Calculated properties

rock-salt cadmium(II) telluride (Fm-3m); LDA; polycrystalline longitudinal elastic wave velocity v_l 3.558 km/s; aggregate shear-wave velocity V_S 1.835 km/s; Debye temperature from elastic wave velocities 204.8 K [measured: CdTe (F-43m): Debye temperature 164 K (from elastic constants); CdTe (zincblende, F-43m): longitudinal speed of sound 3.4 km/s (300 K), transverse speed of sound 1.7 km/s (300 K)]
cubic TaWMo2 (Fm-3m); PET-MAD-S 1.6 (machine-learned potential); polycrystalline longitudinal elastic wave velocity v_l 4.820 km/s; aggregate shear-wave velocity V_S 2.614 km/s; Debye temperature from elastic wave velocities 342.6 K
bromargyrite (silver monobromide); PBE; polycrystalline longitudinal elastic wave velocity v_l 2.897 km/s; aggregate shear-wave velocity V_S 1.195 km/s; Debye temperature from elastic wave velocities 138.4 K [measured: longitudinal speed of sound 2.9 km/s, Debye temperature 144 K (298 K, calorimetric, room temperature fit)]
LiAg7 (Fm-3m); MACE-MPA-0 (machine-learned potential); polycrystalline longitudinal elastic wave velocity v_l 3.454 km/s; aggregate shear-wave velocity V_S 1.673 km/s; Debye temperature from elastic wave velocities 214.7 K
cubic nickel diphosphide (Pa-3); PET-OMAD-S (machine-learned potential); polycrystalline longitudinal elastic wave velocity v_l 7.380 km/s; aggregate shear-wave velocity V_S 4.060 km/s; Debye temperature from elastic wave velocities 571.0 K
aluminium arsenide, -1.5% strain applied along the [110] axis; PBEsol; polycrystalline longitudinal elastic wave velocity v_l 5.850 km/s; aggregate shear-wave velocity V_S 3.261 km/s; Debye temperature from elastic wave velocities 381.7 K [measured: unstrained AlAs (F-43m): longitudinal speed of sound 5.7 km/s (approximate, derived from GaAs/AlAs superlattice line frequencies with elastic model, along growth axis, Raman folded acoustic phonons); unstrained AlAs (sphalerite, F-43m): Debye temperature 417 K]
tetragonal TiNbH4 (P4/mmm); PBEsol; polycrystalline longitudinal elastic wave velocity v_l 6.710 km/s; aggregate shear-wave velocity V_S 3.226 km/s; Debye temperature from elastic wave velocities 555.9 K
fluorite-type strontium difluoride; PET-OMAD-S (machine-learned potential); polycrystalline longitudinal elastic wave velocity v_l 5.267 km/s; aggregate shear-wave velocity V_S 2.848 km/s; Debye temperature from elastic wave velocities 376.4 K [measured: longitudinal speed of sound 5.208 km/s (300 K, Hill average of single-crystal elastic constants), transverse speed of sound 2.845 km/s (300 K, Hill average of single-crystal elastic constants), Debye temperature 380 K (from elastic constants, ultrasonic elastic constants at low temperature)]
cubic potassium metatantalate, under an applied pressure of 2 GPa; PET-OMAD-S (machine-learned potential); polycrystalline longitudinal elastic wave velocity v_l 7.168 km/s; aggregate shear-wave velocity V_S 4.156 km/s; Debye temperature from elastic wave velocities 591.2 K [measured: KTaO3 (cubic perovskite, Pm-3m) at ambient pressure: Debye temperature 594 K (from elastic constants, low-temperature limit)]
cubic ordered Ta0.5Nb0.5 (Pm-3m); PBEsol; polycrystalline longitudinal elastic wave velocity v_l 4.517 km/s; aggregate shear-wave velocity V_S 1.986 km/s; Debye temperature from elastic wave velocities 256.8 K [measured: Ta0.5Nb0.5 (alloy, Im-3m): Debye temperature 261 K]
B20 cobalt monosilicide, under an applied pressure of 3 GPa; PET-OMAD-S (machine-learned potential); polycrystalline longitudinal elastic wave velocity v_l 7.649 km/s; aggregate shear-wave velocity V_S 4.244 km/s; Debye temperature from elastic wave velocities 644.7 K [measured: CoSi (B20, P213) at ambient pressure: Debye temperature 625 K (from elastic constants)]
rock-salt ScSb (Fm-3m), at 1.5 GPa; PET-OMAD-S (machine-learned potential); polycrystalline longitudinal elastic wave velocity v_l 4.698 km/s; aggregate shear-wave velocity V_S 2.566 km/s; Debye temperature from elastic wave velocities 295.7 K
cubic boron monoarsenide, +2.4% isotropic strain within the (110) plane; PBEsol; polycrystalline longitudinal elastic wave velocity v_l 7.450 km/s; aggregate shear-wave velocity V_S 4.892 km/s; Debye temperature from elastic wave velocities 658.3 K [measured: unstrained BAs (zincblende, F-43m): Debye temperature 800 K]
tetragonal BaPbMo2O8 (I-4); PBEsol; polycrystalline longitudinal elastic wave velocity v_l 4.097 km/s; aggregate shear-wave velocity V_S 1.962 km/s; Debye temperature from elastic wave velocities 263.4 K
fcc Ca (Fm-3m); PET-MAD-S 1.6 (machine-learned potential); polycrystalline longitudinal elastic wave velocity v_l 4.561 km/s; aggregate shear-wave velocity V_S 2.647 km/s; Debye temperature from elastic wave velocities 249.3 K [measured: longitudinal speed of sound 4180 m/s (α (Cu type, fcc)), transverse speed of sound 2210 m/s, or 2.21 km/s (α (Cu type, fcc)), Debye temperature 230 K (fcc)]
zinc-blende cadmium monosulfide (F-43m), +1.5% isotropic strain within the (110) plane; PBEsol; polycrystalline longitudinal elastic wave velocity v_l 4.124 km/s; aggregate shear-wave velocity V_S 1.944 km/s; Debye temperature from elastic wave velocities 222.7 K [measured: unstrained CdS (P63mc): transverse speed of sound 1.8 km/s (300 K), Debye temperature 219 K; unstrained CdS (hexagonal, point group 6mm, P63mc): longitudinal speed of sound 4500 m/s (single crystal, extensional mode)]
common salt; PBE; polycrystalline longitudinal elastic wave velocity v_l 4.500 km/s; aggregate shear-wave velocity V_S 2.598 km/s; Debye temperature from elastic wave velocities 302.1 K [measured: longitudinal speed of sound 4.51 km/s (halite), transverse speed of sound 2.58 km/s (halite, 298 K, isotropic average from elastic moduli), Debye temperature 322 K (from elastic constants at 0 K)]
C15 ScNi2; PET-OMAD-S (machine-learned potential); polycrystalline longitudinal elastic wave velocity v_l 5.917 km/s; aggregate shear-wave velocity V_S 3.203 km/s; Debye temperature from elastic wave velocities 450.6 K
cubic TiCu2In (Fm-3m), same cell size and shape as TiCu2Al; PET-OMAD-S (machine-learned potential); polycrystalline longitudinal elastic wave velocity v_l 5.608 km/s; aggregate shear-wave velocity V_S 2.648 km/s; Debye temperature from elastic wave velocities 375.3 K
rock-salt magnesium selenide (Fm-3m), shear strain of +1.8% between the [110] and [001] directions; PBEsol; polycrystalline longitudinal elastic wave velocity v_l 5.412 km/s; aggregate shear-wave velocity V_S 3.234 km/s; Debye temperature from elastic wave velocities 391.1 K
naquite (iron monosilicide), under an applied pressure of 16 GPa; PET-OMAD-S (machine-learned potential); polycrystalline longitudinal elastic wave velocity v_l 8.535 km/s; aggregate shear-wave velocity V_S 4.760 km/s; Debye temperature from elastic wave velocities 732.1 K [measured: FeSi (P213) at ambient pressure: Debye temperature 680 K (single crystal, from elastic constants, from measured low-temperature elastic constants)]
gallium monoarsenide, under an applied pressure of 2 GPa; PET-OMAD-S (machine-learned potential); polycrystalline longitudinal elastic wave velocity v_l 4.774 km/s; aggregate shear-wave velocity V_S 2.645 km/s; Debye temperature from elastic wave velocities 312.8 K [measured: GaAs (F-43m) at ambient pressure: transverse speed of sound 3.35 km/s (single crystal, 300 K, piezoelectrically active shear mode); GaAs (cubic, F-43m) at ambient pressure: longitudinal speed of sound 5.2 km/s; GaAs (zinc blende, F-43m) at ambient pressure: Debye temperature 348 K (from elastic constants)]
cubic dirubidium sulfide, -0.8% isotropic strain within the (001) plane; PBEsol; polycrystalline longitudinal elastic wave velocity v_l 3.139 km/s; aggregate shear-wave velocity V_S 1.632 km/s; Debye temperature from elastic wave velocities 163.4 K